DFT results

| crystal | symmetry | system | experimental value | theory | calculated energy gap [eV] |
|---|---|---|---|---|---|
| Cs2AlGaS4 | C2, monoclinic | -1.2% biaxial strain in the (001) plane | - | rev-vdW-DF2 | 3.06 |
| manganese(II) chromite | F-43m, cubic | on the lattice of MnAl2O4 | unstrained MnCr2O4 (Fd-3m): band gap = 2.5 eV (single crystal, 10 K, optical conductivity onset from reflectivity) | PBEsol | 0.31 |
| B1 tantalum monocarbide | - | -2.4% biaxial strain in the (001) plane | - | PBEsol | 0.00 |
| InGaAlSb3 | P3m1, trigonal | - | - | PBE+D2 | 0.00 |
| AuTlS2 | P3m1, trigonal | - | - | PBE+D3(BJ) | 0.00 |
| Sr6SiGeO2 | Pmma | Pmma order with 33% unlike pairs | - | HSE06@PBE | 0.78 |
| Y4O3S3 | P2/m | - | - | SCAN | 1.16 |
| Ti2TaMoSi4 | Pmm2 | - | - | WC | 0.00 |